Computed values

Zn2Au2Pd (R-3m), biaxial ε∥ = -1.5%, (0001) plane; HISS (remark: without LO-TO splitting); maximum zone-center phonon frequency (no LO-TO splitting): 193 1/cm
BiMgK (P4/nmm); GGA-PBEsol (remark: without LO-TO splitting); maximum zone-center phonon frequency (no LO-TO splitting): 248 1/cm
AlB3N3As (R3m); MACE-MPA-0 (machine-learned potential) (remark: without LO-TO splitting); maximum zone-center phonon frequency (no LO-TO splitting): 1090 1/cm
Pt2S2SeTe (Pm); r2SCAN+D3(BJ) (remark: without LO-TO splitting); maximum zone-center phonon frequency (no LO-TO splitting): 307 1/cm
Ba2CuSe3 (Immm); GGA-PBEsol (remark: without LO-TO splitting); maximum zone-center phonon frequency (no LO-TO splitting): 240 1/cm
anatase HfO2, uniaxial strain ε = -1% along [001]; GGA-PBEsol (remark: without LO-TO splitting); maximum zone-center phonon frequency (no LO-TO splitting): 655 1/cm [observed: unstrained HfO2 (P21/c): highest zone-centre phonon 773 cm⁻¹ (Raman scattering)]
CdPt5P (P4/mmm); HSE (remark: without LO-TO splitting); maximum zone-center phonon frequency (no LO-TO splitting): 329 1/cm
SnWTa2Te8 (P3m1); r2SCAN+rVV10 (remark: without LO-TO splitting); maximum zone-center phonon frequency (no LO-TO splitting): 234 1/cm
Sc2FeRuIn2 (Amm2), +1.2% uniaxial strain along [100]; HSE (remark: without LO-TO splitting); maximum zone-center phonon frequency (no LO-TO splitting): 292 1/cm
C (R-3m), [1-100]–[0001] shear strain: +2.4%; LDA (remark: doubtful: the k-mesh, or the interpolation on it, may be too coarse; without LO-TO splitting); maximum zone-center phonon frequency (no LO-TO splitting): 1607 1/cm [observed: unstrained C (diamond, Fd-3m): highest zone-centre phonon 1332.3 cm⁻¹ (triply degenerate, only first-order mode, Raman)]
SnZrHfS6 (Cm), (001)-plane biaxial strain: +2%, cell clamped out of plane; PET-MAD-S 1.6+D3(BJ) (machine-learned potential) (remark: without LO-TO splitting); maximum zone-center phonon frequency (no LO-TO splitting): 331 1/cm
MoTiN2 (Amm2); PET-OMat-S (machine-learned potential) (remark: without LO-TO splitting); maximum zone-center phonon frequency (no LO-TO splitting): 618 1/cm
ScBa2SbO6 (Fm-3m), biaxial ε∥ = +0.75%, (001) plane; N12 (remark: without LO-TO splitting); maximum zone-center phonon frequency (no LO-TO splitting): 749 1/cm
NaRbZnS2 (P3m1); BEEF-vdW (remark: without LO-TO splitting); maximum zone-center phonon frequency (no LO-TO splitting): 294 1/cm
CrSi2 (Fddd); HSE (remark: without LO-TO splitting); maximum zone-center phonon frequency (no LO-TO splitting): 529 1/cm [observed: CrSi2 (P6222): highest zone-centre phonon 456 cm⁻¹ (the highest Raman-active mode, at 295 K, by Raman spectroscopy, on a single crystal)]
PbTi2Sr3O9 (P-3m1); CAM-B3LYP (remark: without LO-TO splitting); maximum zone-center phonon frequency (no LO-TO splitting): 844 1/cm